Calculated properties

DFT (r2SCAN) predicts that tetragonal LaMgSiH (P4/nmm, No. 129) has a plasma energy ħω_p of 0.68 eV, a v_F,rms of 3.57 ×10⁵ m/s, a product of resistivity and mean free path of 399 ×10⁻¹⁶ Ω m², a minimum unscreened plasma frequency of 0.65 eV, a plasma frequency along the direction where it is highest of 0.70 eV and a product of bulk resistivity and mean free path (ρ_0λ) along the optimal axis of 369 ×10⁻¹⁶ Ω m².
DFT (r2SCAN) predicts that hexagonal SrY3 (P-6m2, No. 187) has a plasma energy ħω_p of 1.68 eV, a v_F,rms of 2.20 ×10⁵ m/s, a product of resistivity and mean free path of 41.6 ×10⁻¹⁶ Ω m², a minimum unscreened plasma frequency of 1.14 eV, a plasma frequency along the direction where it is highest of 1.90 eV and a product of bulk resistivity and mean free path (ρ_0λ) along the optimal axis of 34.7 ×10⁻¹⁶ Ω m².
DFT (r2SCAN) predicts that orthorhombic Ca6AgAl2 (Immm, No. 71) has a plasma energy ħω_p of 2.21 eV, a v_F,rms of 2.65 ×10⁵ m/s, a product of resistivity and mean free path of 30.4 ×10⁻¹⁶ Ω m², a minimum unscreened plasma frequency of 1.70 eV, a plasma frequency along the direction where it is highest of 2.61 eV and a product of bulk resistivity and mean free path (ρ_0λ) along the optimal axis of 24.0 ×10⁻¹⁶ Ω m².
DFT (r2SCAN) gives tetragonal Mn4CoIrSi2 (P-4m2, No. 115) a plasma energy ħω_p of 2.74 eV, a v_F,rms of 2.43 ×10⁵ m/s, a product of resistivity and mean free path of 18.6 ×10⁻¹⁶ Ω m², a minimum unscreened plasma frequency of 1.46 eV, a plasma frequency along the direction where it is highest of 3.20 eV and a product of bulk resistivity and mean free path (ρ_0λ) along the optimal axis of 14.3 ×10⁻¹⁶ Ω m².
DFT (r2SCAN) predicts that orthorhombic TbNi4Si (Cmmm, No. 65) has a plasma energy ħω_p of 4.43 eV, a v_F,rms of 4.14 ×10⁵ m/s, a product of resistivity and mean free path of 11.2 ×10⁻¹⁶ Ω m², a minimum unscreened plasma frequency of 3.84 eV, a plasma frequency along the direction where it is highest of 5.06 eV and a product of bulk resistivity and mean free path (ρ_0λ) along the optimal axis of 9.57 ×10⁻¹⁶ Ω m².
DFT (r2SCAN) gives YPtAu2 (I-4m2) a plasma energy ħω_p of 4.89 eV, a v_F,rms of 8.06 ×10⁵ m/s, a product of resistivity and mean free path of 17.3 ×10⁻¹⁶ Ω m², a minimum unscreened plasma frequency of 4.87 eV, a plasma frequency along the direction where it is highest of 4.93 eV and a product of bulk resistivity and mean free path (ρ_0λ) along the optimal axis of 16.2 ×10⁻¹⁶ Ω m².
DFT (r2SCAN) gives BaPdScS3 (Cmcm) a plasma energy ħω_p of 1.85 eV, a v_F,rms of 2.19 ×10⁵ m/s, a product of resistivity and mean free path of 33.8 ×10⁻¹⁶ Ω m², a minimum unscreened plasma frequency of 0.92 eV, a plasma frequency along the direction where it is highest of 2.62 eV and a product of bulk resistivity and mean free path (ρ_0λ) along the optimal axis of 17.8 ×10⁻¹⁶ Ω m².
DFT (r2SCAN) gives Zr2InN (P63/mmc) a plasma energy ħω_p of 3.65 eV, a v_F,rms of 4.68 ×10⁵ m/s, a product of resistivity and mean free path of 18.7 ×10⁻¹⁶ Ω m², a minimum unscreened plasma frequency of 3.36 eV, a plasma frequency along the direction where it is highest of 3.78 eV and a product of bulk resistivity and mean free path (ρ_0λ) along the optimal axis of 18.2 ×10⁻¹⁶ Ω m².
DFT (r2SCAN) predicts that orthorhombic YbZn2 (Imma, No. 74) has a plasma energy ħω_p of 3.93 eV, a v_F,rms of 3.71 ×10⁵ m/s, a product of resistivity and mean free path of 12.6 ×10⁻¹⁶ Ω m², a minimum unscreened plasma frequency of 3.43 eV, a plasma frequency along the direction where it is highest of 4.49 eV and a product of bulk resistivity and mean free path (ρ_0λ) along the optimal axis of 10.1 ×10⁻¹⁶ Ω m².
DFT (r2SCAN) gives Ca2ZnRhO5 (Cmc21) a plasma energy ħω_p of 0.60 eV, a v_F,rms of 1.04 ×10⁵ m/s, a product of resistivity and mean free path of 153 ×10⁻¹⁶ Ω m², a minimum unscreened plasma frequency of 0.21 eV, a plasma frequency along the direction where it is highest of 0.85 eV and a product of bulk resistivity and mean free path (ρ_0λ) along the optimal axis of 75.1 ×10⁻¹⁶ Ω m².
DFT (r2SCAN) gives monoclinic La3Ni2Cu4 (C2/m, No. 12) a plasma energy ħω_p of 3.98 eV, a v_F,rms of 3.99 ×10⁵ m/s, a product of resistivity and mean free path of 13.5 ×10⁻¹⁶ Ω m², a minimum unscreened plasma frequency of 3.51 eV, a plasma frequency along the direction where it is highest of 4.20 eV and a product of bulk resistivity and mean free path (ρ_0λ) along the optimal axis of 11.9 ×10⁻¹⁶ Ω m².
DFT (r2SCAN) gives tetragonal SrScMg2 (P4/mmm, No. 123) a plasma energy ħω_p of 3.79 eV, a v_F,rms of 4.31 ×10⁵ m/s, a product of resistivity and mean free path of 15.3 ×10⁻¹⁶ Ω m², a minimum unscreened plasma frequency of 2.88 eV, a plasma frequency along the direction where it is highest of 4.17 eV and a product of bulk resistivity and mean free path (ρ_0λ) along the optimal axis of 13.0 ×10⁻¹⁶ Ω m².
DFT (r2SCAN) gives tetragonal Y4GeSiS2 (I-4m2, No. 119) a plasma energy ħω_p of 1.99 eV, a v_F,rms of 5.01 ×10⁵ m/s, a product of resistivity and mean free path of 65.1 ×10⁻¹⁶ Ω m², a minimum unscreened plasma frequency of 1.97 eV, a plasma frequency along the direction where it is highest of 2.03 eV and a product of bulk resistivity and mean free path (ρ_0λ) along the optimal axis of 61.9 ×10⁻¹⁶ Ω m².
DFT (r2SCAN) gives trigonal Ag7Au3Al (P3m1, No. 156) a plasma energy ħω_p of 5.77 eV, a v_F,rms of 9.17 ×10⁵ m/s, a product of resistivity and mean free path of 14.6 ×10⁻¹⁶ Ω m², a minimum unscreened plasma frequency of 5.68 eV, a plasma frequency along the direction where it is highest of 5.95 eV and a product of bulk resistivity and mean free path (ρ_0λ) along the optimal axis of 13.7 ×10⁻¹⁶ Ω m².
r²SCAN+rVV10 predicts that orthorhombic Y5Sb4Se (Immm, No. 71) has a plasma energy ħω_p of 3.16 eV, a v_F,rms of 7.05 ×10⁵ m/s, a product of resistivity and mean free path of 35.7 ×10⁻¹⁶ Ω m², a minimum unscreened plasma frequency of 2.94 eV, a plasma frequency along the direction where it is highest of 3.33 eV and a product of bulk resistivity and mean free path (ρ_0λ) along the optimal axis of 32.9 ×10⁻¹⁶ Ω m².
DFT (r2SCAN) predicts that monoclinic CuAuSb4 (P2_1/c, No. 14) has a plasma energy ħω_p of 4.72 eV, a v_F,rms of 7.37 ×10⁵ m/s, a product of resistivity and mean free path of 17.2 ×10⁻¹⁶ Ω m², a minimum unscreened plasma frequency of 4.63 eV, a plasma frequency along the direction where it is highest of 4.82 eV and a product of bulk resistivity and mean free path (ρ_0λ) along the optimal axis of 16.5 ×10⁻¹⁶ Ω m².
DFT (r2SCAN) gives trigonal Mg3Ni4In2 (P-3m1, No. 164) a plasma energy ħω_p of 5.32 eV, a v_F,rms of 5.50 ×10⁵ m/s, a product of resistivity and mean free path of 10.1 ×10⁻¹⁶ Ω m², a minimum unscreened plasma frequency of 4.59 eV, a plasma frequency along the direction where it is highest of 5.65 eV and a product of bulk resistivity and mean free path (ρ_0λ) along the optimal axis of 9.19 ×10⁻¹⁶ Ω m².
DFT (r2SCAN) predicts that orthorhombic Y2Zn2Al3 (Cmcm, No. 63) has a plasma energy ħω_p of 3.32 eV, a v_F,rms of 5.18 ×10⁵ m/s, a product of resistivity and mean free path of 24.8 ×10⁻¹⁶ Ω m², a minimum unscreened plasma frequency of 2.48 eV, a plasma frequency along the direction where it is highest of 4.33 eV and a product of bulk resistivity and mean free path (ρ_0λ) along the optimal axis of 15.3 ×10⁻¹⁶ Ω m².
DFT (r2SCAN) predicts that rhombohedral Sc2TaCo9 (R-3m, No. 166) has a plasma energy ħω_p of 3.10 eV, a v_F,rms of 2.06 ×10⁵ m/s, a product of resistivity and mean free path of 13.1 ×10⁻¹⁶ Ω m², a minimum unscreened plasma frequency of 3.04 eV, a plasma frequency along the direction where it is highest of 3.22 eV and a product of bulk resistivity and mean free path (ρ_0λ) along the optimal axis of 12.8 ×10⁻¹⁶ Ω m².
DFT (r2SCAN) predicts that tetragonal MoPt6Zn (P4/mmm, No. 123) has a plasma energy ħω_p of 3.12 eV, a v_F,rms of 3.29 ×10⁵ m/s, a product of resistivity and mean free path of 19.2 ×10⁻¹⁶ Ω m², a minimum unscreened plasma frequency of 2.66 eV, a plasma frequency along the direction where it is highest of 3.32 eV and a product of bulk resistivity and mean free path (ρ_0λ) along the optimal axis of 16.9 ×10⁻¹⁶ Ω m².
DFT (r2SCAN) predicts that Gd2Pt4ZnSi3 (P-4m2) has a plasma energy ħω_p of 3.90 eV, a v_F,rms of 4.81 ×10⁵ m/s, a product of resistivity and mean free path of 16.2 ×10⁻¹⁶ Ω m², a minimum unscreened plasma frequency of 2.66 eV, a plasma frequency along the direction where it is highest of 4.40 eV and a product of bulk resistivity and mean free path (ρ_0λ) along the optimal axis of 13.0 ×10⁻¹⁶ Ω m².
DFT (r2SCAN) gives hexagonal ScCu3Zn2 (P6_3/mmc, No. 194) a plasma energy ħω_p of 5.64 eV, a v_F,rms of 5.98 ×10⁵ m/s, a product of resistivity and mean free path of 9.75 ×10⁻¹⁶ Ω m², a minimum unscreened plasma frequency of 5.60 eV, a plasma frequency along the direction where it is highest of 5.71 eV and a product of bulk resistivity and mean free path (ρ_0λ) along the optimal axis of 9.08 ×10⁻¹⁶ Ω m².
r²SCAN+rVV10 gives TiSe2 (R-3m) a plasma energy ħω_p of 1.61 eV, a v_F,rms of 3.53 ×10⁵ m/s, a product of resistivity and mean free path of 79.2 ×10⁻¹⁶ Ω m², a minimum unscreened plasma frequency of 0.45 eV, a plasma frequency along the direction where it is highest of 1.95 eV and a product of bulk resistivity and mean free path (ρ_0λ) along the optimal axis of 56.4 ×10⁻¹⁶ Ω m². As measured, TiSe2 (P-3m1) has a plasma energy of 0.992 eV (single crystal, in the basal plane, 300 K, Drude-Lorentz fit to infrared reflectance).
DFT (r2SCAN) gives orthorhombic Y2ScSe3 (Immm, No. 71) a plasma energy ħω_p of 5.56 eV, a v_F,rms of 6.95 ×10⁵ m/s, a product of resistivity and mean free path of 11.7 ×10⁻¹⁶ Ω m², a minimum unscreened plasma frequency of 5.08 eV, a plasma frequency along the direction where it is highest of 5.95 eV and a product of bulk resistivity and mean free path (ρ_0λ) along the optimal axis of 10.5 ×10⁻¹⁶ Ω m².